First-principles data

* CsLaSi₄ (space group C222₁): PET-OMat-S (machine-learned potential) volume per atom 24.7 A^3/atom
* ordered In₀.₅Ga₀.₅P₀.₅Sb₀.₂₅As₀.₂₅ (space group Pm): r2SCAN volume per atom 25.6 A^3/atom
* Sb₂Se₂Te (space group R3m): PBE+D3(BJ) volume per atom 27.9 A^3/atom [experimental value: volume 28.79 Å³/atom (diffraction)]
* MoGeSi (space group I4mm): MACE-MPA-0 (machine-learned potential) volume per atom 14.5 A^3/atom